DFT results

tetragonal PbTiO3 (+1.5% uniaxial strain along [001]) was studied in DFT-PBEsol, where its hole eff. mass (directional harmonic avg.) equals 0.484 m_e, its E_strained − E_unstrained equals 0.076 meV/atom and its σ (uniaxial, tension positive) equals 0.186 GPa.

When ZnSiO3 (phase not stated) is measured, the formation enthalpy is -1262 kJ/mol. Within DFT-r2SCAN, ZnSiO3 in Cm, no. 8 (remark: doubtful: it includes the strain energy of another functional's geometry) is found to have a ΔEf of -2.18 eV atom⁻¹.

Measurements on unstrained ZnO (hexagonal, P63mc) find a density of 5.7 g/cm³ (293 K). Measurements on unstrained ZnO (wurtzite, P63mc) find a = 3.249, c = 5.204 Å. Within DFT-PBEsol, wurtzite ZnO in P63mc (-0.5% uniaxial strain along [11-20]) is found to have an a of 3.239 Å, a length of lattice vector c of 5.233 Å, a ρ_calc of 5.705 g/cc, an average nearest-neighbor distance of 1.972 Å, a minimum distance from O to its nearest neighbors of 1.972 Å and a maximum first-shell O–neighbour separation r_max of 1.979 Å.

Ga5InSb6 in P3m1, no. 156 was studied in DFT-r2SCAN, where its ΔEf equals -0.22 eV atom⁻¹.

AlInNSb in Pmm2 was studied in DFT-PBE, where its lowest zone-center optical phonon frequency (negative if imaginary) equals 77.00 cm-1.

KBiZr2O6 in C2/m was studied in DFT-PBE, where its computed electronic band gap equals 3.02 eV.

Within AM05, LiNa2CuTe2 in P-6m2, no. 187 (on the lattice of LiNa2CuSe2) is found to have a computed minimum direct energy gap of 1.387 eV.

Measurements on GeO2 (P42/mnm) find a volume of 9.26 Å³/atom (diffraction). Within DFT-PBEsol, GeO2 in C2, no. 5 is found to have a volume per atom of 19.7 Å³ per atom.